PBE gives Ni5Co3Al8 (Pmmm) (remark: doubtful: it includes the strain energy of another functional's geometry) a ΔEf of -0.6 eV/atom.
PET-OMAD-S (machine-learned potential) gives hexagonal Ti5Si3 a ΔEf of -0.8 eV/atom. When it is measured, the formation enthalpy is -624 kJ/mol, or -0.809 eV/atom (mass spectrometry).
r²SCAN predicts that CoVAs2 (Pmn21) (remark: doubtful: it includes the strain energy of another functional's geometry) has a ΔEf of -0.4 eV/atom.
LDA gives Fe4NbY (F-43m) (remark: doubtful: it includes the strain energy of another functional's geometry) a ΔEf of -0.1 eV/atom.
SevenNet-l3i5 (machine-learned potential) predicts that Fe2CoNi (Fm-3m) has a ΔEf of -0.1 eV/atom.
PBEsol gives HfGeN2 (C2/m) a ΔEf of -0.9 eV/atom.
PBE+D3(BJ) predicts that BaK2S2 (P-3m1) has a ΔEf of -1.6 eV/atom.
PBEsol predicts that Hf7VSi8 (Pmmm) has a ΔEf of -0.5 eV/atom.